Calculated properties

Calculations on Ga₃Te₄ (Fd-3m, cubic) with PBE yield a calculated band gap of 0.00 eV.

Measurements on W0.5Mo0.5SSe (alloy, P63/mmc) find an optical gap of 1.74 eV (nanostructure, UV-Vis absorbance). Calculations on ordered W₀.₅Mo₀.₅SSe (P3m1, trigonal) (-2.4% (0001) biaxial strain) with HSE06@PBE yield a calculated band gap of 1.16 eV.

With HSE06@PBE, we obtain for LiPF6 (R-3) (+3% biaxial strain in the (0001) plane) a calculated band gap of 9.92 eV.

Calculations on a 2D sheet of BiSb₅Se₉ with LAK yield a calculated band gap of 1.04 eV.

Calculations on MgLi₂SiS₄ (Pmn2₁, orthorhombic) with PBE0 yield a calculated band gap of 5.23 eV.

As measured, unstrained TiO2 (anatase, I41/amd) has a band gap of 3.25 eV. With PBEsol0, we obtain for TiO₂ (P3₂21, trigonal) (+1.5% (0001) biaxial strain) a calculated band gap of 5.73 eV.

Calculations on Mg₂SbBr (R3m, rhombohedral) with PBE+D3(BJ) yield a calculated band gap of 0.00 eV.

In experiments on CdTe (P63mc), the band gap is 1.47 eV (film, UV-Vis absorption). With r2SCAN, we obtain for wurtzite CdTe (P6₃mc, hexagonal) a calculated band gap of 1.19 eV.

With PBEsol, we obtain for Ru₂Ir₂Co (R3m, rhombohedral) (uniaxial strain ∥ [0001]: +1.5%) a calculated band gap of 0.00 eV.

Calculations on Sr₂SeSO₂ (Cc, monoclinic) (+3% (001) biaxial strain) with HSE06@PBE yield a calculated band gap of 2.57 eV.

As measured, unstrained SrTiO3 (cubic perovskite, Pm-3m) has a band gap of 3.2 eV. With PBEsol, we obtain for cubic SrTiO₃ (ε = +1.6% along [111], all other strain components zero) a calculated band gap of 1.76 eV.

Calculations on HfSiC₂ (P3m1, trigonal) with WC yield a calculated band gap of 1.04 eV.